| Compound | Symmetry | Case | Method | Remark | Result | measured |
|---|---|---|---|---|---|---|
| Au3Ag2Sn | C2/m | - | PBEsol | doubtful | DOS near EF (about ±0.2 eV) 0.241 states/eV per atom | - |
| orthorhombic TaRe | Cmmm | uniaxial strain ε = -0.5% along [010] | PBE | - | lowest zone-centre optic mode frequency (negative when imaginary) 135.9 cm^-1 | - |
| tetragonal GaPO₄ | I4̄ | - | PBEsol | - | theoretical VBM–CBM gap 4.78 eV | GaPO4 (P3121): band gap = 7.1 eV |
| cubic Co | Fd3̄m | - | WC | - | DOS near EF (about ±0.2 eV) 1.158 states/eV per atom; spin polarization around the Fermi energy -75.86 %; maximum local spin moment 1.852 Bohr magnetons | Co (phase not stated): ordered moment = 1.71 μB (for Co, net of 3d and 4s parts, neutron diffraction) |